Simulation summary

tetragonal CuInF6 (P4_2nm, no. 102) | HSE | theoretical energy band gap: 4.04 eV
monoclinic K2PdTeO5 (P2_1/m, no. 11) | r²SCAN | theoretical energy band gap: 2.15 eV
Cs2GeF6 (Fm-3m) | r²SCAN | theoretical energy band gap: 7.31 eV
triclinic P2O2F4 (P-1, no. 2) | HSE | theoretical energy band gap: 7.08 eV
monoclinic BaGe2S4 (C2, no. 5) | HSE | theoretical energy band gap: 2.49 eV
monoclinic NaNi3CoO5 (P2/m, no. 10) | r²SCAN | theoretical energy band gap: 1.02 eV
trigonal ordered Mg0.5Cd0.5S (P3m1, no. 156) | HSE | theoretical energy band gap: 3.06 eV
rhombohedral LiEu3N2 (R-3m, no. 166) | r²SCAN | theoretical energy band gap: 0.00 eV
trigonal CsRb2YF6 (P-31c, no. 163) | HSE | theoretical energy band gap: 8.00 eV
K2NaInAs2 (Ibam) | HSEsol | theoretical energy band gap: 1.35 eV
HgSe3S3 (P-1) | HSE | theoretical energy band gap: 1.67 eV
CeBiNSe2 (P4/nmm) | HSE | theoretical energy band gap: 0.99 eV
triclinic Sr2Ni5O12 (P-1, no. 2), nonmagnetic calculation | r²SCAN+rVV10 | theoretical energy band gap: 0.91 eV
tetragonal NaGaTe2 (I-42d, no. 122) | HSEsol | theoretical energy band gap: 2.34 eV
Li5Pd6Pb3 (Cm) | r²SCAN | theoretical energy band gap: 0.00 eV
cubic ZrO2 | HSE | theoretical energy band gap: 4.98 eV [observed: band gap = 5.8 eV (cubic fluorite, indirect)]
monoclinic Tl2BiInS4 (C2/c, no. 15) | HSE | theoretical energy band gap: 1.34 eV
orthorhombic Mg2VN3 (Cmc2_1, no. 36) | HSE | theoretical energy band gap: 3.06 eV
hexagonal LaSeF (P6_3/mmc, no. 194) | HSE | theoretical energy band gap: 2.60 eV [observed: band gap = 2.81 eV (powder, diffuse reflectance)]
orthorhombic CrVO5 (Pnma, no. 62) | r²SCAN+rVV10 | theoretical energy band gap: 1.51 eV
Th2N2Te (I4/mmm) | GGA-PBE | theoretical energy band gap: 1.64 eV
cubic PuCoH8 (Fm-3m, no. 225) | r²SCAN | theoretical energy band gap: 0.00 eV
hexagonal Rh5B4 (P6_3/mmc, no. 194) | r²SCAN | theoretical energy band gap: 0.00 eV
orthorhombic LiYF4 (Cmcm, no. 63) | GGA-PBE | theoretical energy band gap: 6.69 eV [observed: LiYF4 (scheelite, I41/a): band gap = 10.3 eV (single crystal)]